Simulation summary

Q: What does LDA give for a nanosheet of MoTaSe4 (#8) (1 layer thick)?
A: The DOS within ~0.2 eV of EF is 0.576 states/eV per atom.

Q: What does WC give for L11 CuPt (#166)?
A: The DOS within ~0.2 eV of EF is 0.440 states/eV per atom and the average Fermi velocity is 7.244 10⁵ m/s.

Task: estimate the LDA result for TaWMoS6 (Cm).
Answer: DOS within ~0.2 eV of EF 0.305 states/eV per atom

Task: estimate the r2SCAN result for a (0 1 0)-oriented surface of Al3Cu (#12) (t_film = 7.0 Å).
Answer: DOS within ~0.2 eV of EF 0.365 states/eV per atom

Task: estimate the LDA result for FeRbCl3 (#194).
Answer: DOS within ~0.2 eV of EF 1.167 states/eV per atom, spin polarization around the Fermi energy -100 % and maximum spin magnetic moment on a single atom 3.365 μB
In the lab, it shows an ordered moment of 2 μB (for Fe, 1.6 K, neutron powder diffraction).

Task: estimate the PBE result for tetragonal tungsten disilicide.
Answer: DOS within ~0.2 eV of EF 0.083 states/eV per atom

Task: estimate the WC result for a (1 0 0)-oriented surface of Ta2Zr (#139) (t_film = 8.4 Å).
Answer: DOS within ~0.2 eV of EF 1.290 states/eV per atom

Task: estimate the PBEsol result for a (10-10)-oriented surface of delta-Al3Ni2 (t_film = 7.0 Å).
Answer: DOS within ~0.2 eV of EF 0.391 states/eV per atom

Q: What does r2SCAN give for a (1 1 1)-oriented surface of In2Au (#225) (t_film = 11.3 Å)?
A: The DOS within ~0.2 eV of EF is 0.457 states/eV per atom.

Q: What does r2SCAN give for a (1 0 0)-oriented surface of tetratantalum hafnium pentacarbide (#12) (t_film = 13.7 Å)?
A: The DOS within ~0.2 eV of EF is 0.292 states/eV per atom.

Q: What does PBEsol give for a (11-20)-oriented surface of WSiC2 (#160) (t_film = 7.7 Å)?
A: The DOS within ~0.2 eV of EF is 0.407 states/eV per atom.

Task: estimate the LDA result for a (1 0 0)-oriented surface of Ag3Pd (#139) (t_film = 4.1 Å) (remark: doubtful).
Answer: DOS within ~0.2 eV of EF 0.442 states/eV per atom

Q: What does LDA give for Li2VMoO4 (C2/m)?
A: The DOS within ~0.2 eV of EF is 0.383 states/eV per atom.

Task: estimate the LDA result for a nanosheet of CdI2-type ferrous bromide (#164) (5-layer stack).
Answer: DOS within ~0.2 eV of EF 1.258 states/eV per atom, spin polarization around the Fermi energy -100 % and maximum spin magnetic moment on a single atom 3.330 μB

Task: estimate the PBEsol result for the (001) surface of bcc Fe (Im-3m) (5.7 Å film).
Answer: DOS within ~0.2 eV of EF 1.422 states/eV per atom, spin polarization around the Fermi energy -64.75 % and maximum spin magnetic moment on a single atom 2.880 μB

Q: What does PBE give for IrTiO4 (#65)?
A: The DOS within ~0.2 eV of EF is 0.383 states/eV per atom.

Q: What does PBE give for CdAuSb (#216)?
A: The DOS within ~0.2 eV of EF is 0.304 states/eV per atom and the average Fermi velocity is 8.905 10⁵ m/s.

Task: estimate the PBEsol result for the (11-20) surface of Hf5Zr (P-6m2) (9.5 Å film) (remark: doubtful).
Answer: DOS within ~0.2 eV of EF 0.799 states/eV per atom

Task: estimate the PBE result for a (1 1 0)-oriented surface of ordered Hf0.5Zr0.5C (#123) (t_film = 7.0 Å).
Answer: DOS within ~0.2 eV of EF 0.191 states/eV per atom

Q: What does PBEsol give for a (0 1 0)-oriented surface of ordered Ta0.5Nb0.5P (#25) (t_film = 5.0 Å)?
A: The DOS within ~0.2 eV of EF is 0.807 states/eV per atom.

Q: What does BLYP give for the (110) surface of MnPtSb (F-43m) (11.0 Å film)?
A: The DOS within ~0.2 eV of EF is 0.377 states/eV per atom, the spin polarization around the Fermi energy is 56.95 % and the maximum spin magnetic moment on a single atom is 3.895 μB.

Task: estimate the LDA result for a (0 1 0)-oriented surface of NbTa2C3 (#71) (t_film = 6.7 Å) (remark: doubtful: the k-mesh, or the interpolation on it, may be too coarse).
Answer: DOS within ~0.2 eV of EF 0.368 states/eV per atom

Task: estimate the PBE result for a (0 0 1)-oriented surface of tetragonal rutile vanadium dioxide (t_film = 4.3 Å).
Answer: DOS within ~0.2 eV of EF 0.348 states/eV per atom, spin polarization around the Fermi energy 98.86 % and maximum spin magnetic moment on a single atom 0.644 μB

Q: What does LDA give for the (100) surface of CaMnSi (P4/nmm) (9.8 Å film)?
A: The DOS within ~0.2 eV of EF is 0.829 states/eV per atom, the spin polarization around the Fermi energy is -18.91 % and the maximum spin magnetic moment on a single atom is 2.880 μB.

Task: estimate the LDA result for the (001) surface of Co5Ni (P2/m) (6.0 Å film).
Answer: DOS within ~0.2 eV of EF 1.446 states/eV per atom, spin polarization around the Fermi energy -78.48 % and maximum spin magnetic moment on a single atom 1.696 μB

Q: What does PBE give for LaFe2Ge2 (I4/mmm)?
A: The DOS within ~0.2 eV of EF is 0.852 states/eV per atom.

Task: estimate the PBE result for the (100) surface of GdCuAs2 (P4/nmm) (7.9 Å film) (remark: doubtful).
Answer: DOS within ~0.2 eV of EF 0.286 states/eV per atom and spin polarization around the Fermi energy -6.66 %

Q: What does PBEsol give for a (11-20)-oriented surface of Nb2CP (#194) (t_film = 4.9 Å)?
A: The DOS within ~0.2 eV of EF is 0.530 states/eV per atom.

Task: estimate the revPBE result for the (110) surface of RuNiGe2 (P4/mmm) (6.4 Å film).
Answer: DOS within ~0.2 eV of EF 0.612 states/eV per atom

Q: What does PBE give for a (0 1 0)-oriented surface of ordered Ge0.5SiSn0.5C (#8) (t_film = 5.2 Å)?
A: The DOS within ~0.2 eV of EF is 0.408 states/eV per atom.

Q: What does LDA give for a sheet of ZrSeTe (P3m1) (2 layers)?
A: The DOS within ~0.2 eV of EF is 0.265 states/eV per atom.

Q: What does PBE+D2 give for a nanosheet of tetragonal iron(II) telluride (#129) (4-layer stack)?
A: The DOS within ~0.2 eV of EF is 0.704 states/eV per atom, the spin polarization around the Fermi energy is 25.85 % and the maximum spin magnetic moment on a single atom is 2.200 μB.